Simulation summary

Formula	Symmetry	Method	Calculated bandgap energy [eV]	measured
Sr2Hf3N5	P21/m	DFT (r2SCAN)	0.0	-
BeSO₄	R32	r2SCAN+rVV10	7.3	-
Zn₁₃K₂Te₁₄	P4̄m2	hybrid DFT (HSE06)	2.0	-
MgTlF₃	Pm3̄m	hybrid DFT (HSE06)	5.2	-
K₂SeS₄	C2	HSE06+D3	2.6	-
AlInSe₃	Cc	hybrid DFT (HSE06)	2.5	-
CaAg5BeAl5Te12	C2	HSEsol	2.0	-
CdBiO₂Cl	P2₁/m	hybrid DFT (HSE06)	4.2	-
In₂CdS₄	Fd3̄m	hybrid DFT (HSE06)	2.3	band gap = 2.2 eV (single crystal, 0 K, electrical measurements)
Mn₈Ru₆Si₄Bi₅	Cmmm	DFT (r2SCAN)	0.0	-
Si₃C₅	I4̄2m	hybrid DFT (HSE06)	2.1	-
SrAg2V4O12	P4/nbm	hybrid DFT (HSE06)	3.3	-